Calculated properties

monoclinic ordered Pd2Al1.5Ga1.5 in #6, Pm order with 50% unlike pairs
functional: r²SCAN
volume per atom: 16.0 Å3/atom

monoclinic KC2N2I in #12, +1% uniaxial strain along [010]
functional: GGA-PBEsol
volume per atom: 25.0 Å3/atom

In4Al3NSb6 in R3m
functional: GGA-PBEsol
volume per atom: 29.4 Å3/atom

triclinic ordered HgAs0.75P1.25 in #1
functional: HSE
volume per atom: 24.7 Å3/atom

monoclinic ordered Ba0.5Ca0.5Mn2Sb2 in #6
functional: GGA-PBEsol
volume per atom: 22.4 Å3/atom

cubic NbRuCoTi in #216
functional: MS-PBEl
remark: not the ground state
volume per atom: 14.7 Å3/atom

TaPt6Sn in P4/mmm
functional: r²SCAN
volume per atom: 16.0 Å3/atom

Ti2Pt3 in Cmcm
functional: PET-OMat-S (machine-learned potential)
volume per atom: 15.9 Å3/atom

monoclinic ordered WGe0.5Sn1.5 in #8
functional: PET-MAD-S 1.6 (machine-learned potential)
volume per atom: 18.3 Å3/atom

tetragonal Cr2FeGaN in #123, +1.2% biaxial strain in the (001) plane
functional: rMS-RPBEl
remark: doubtful
volume per atom: 11.4 Å3/atom

orthorhombic MnCo2B4 in #71, spins parallel
functional: r²SCAN
remark: doubtful
volume per atom: 7.6 Å3/atom

cubic Mg6SnO8 in #225, +1.5% biaxial strain in the (001) plane
functional: r²SCAN
volume per atom: 10.5 Å3/atom

HFeOSe in Pm, -3% biaxial strain in the (010) plane
functional: r²SCAN
volume per atom: 13.3 Å3/atom

Au3NbSe3Te in R3m
functional: LDA
volume per atom: 26.5 Å3/atom

trigonal Ni4Cu5Sn3 in #156, +1% biaxial strain in the (11-20) plane
functional: GGA-PBEsol
volume per atom: 13.3 Å3/atom

orthorhombic CoTiO3 in #62
functional: r²SCAN
volume per atom: 9.9 Å3/atom
lab value: CoTiO3 (R-3): volume = 10.27 Å³/atom (diffraction)

orthorhombic ordered Ge0.6Sn0.4Se0.2Te0.8 in #44, +3% biaxial strain in the (001) plane
functional: HSE
volume per atom: 29.8 Å3/atom

monoclinic ordered Hf0.75Zr0.25O2 in #9
functional: SevenNet-0+D3(BJ) (machine-learned potential)
volume per atom: 10.0 Å3/atom

A15 Cr3Rh, -1% biaxial strain in the (001) plane
functional: HSE
volume per atom: 11.7 Å3/atom

tetragonal MnGe2 in #139
functional: LDA
volume per atom: 13.3 Å3/atom

rhombohedral ordered Sn0.4Ge0.6Te in #166
functional: PET-OMat-S (machine-learned potential)
volume per atom: 29.3 Å3/atom

orthorhombic Cr3C2 in #63, +3% biaxial strain in the (001) plane
functional: PET-MAD-S 1.6 (machine-learned potential)
volume per atom: 9.2 Å3/atom
lab value: unstrained Cr3C2 (Pnma): volume = 8.98 Å³/atom (diffraction)

W5Al in C2/m
functional: r²SCAN
volume per atom: 15.7 Å3/atom

cubic TaMo2 in #227
functional: GGA-PBEsol
volume per atom: 16.6 Å3/atom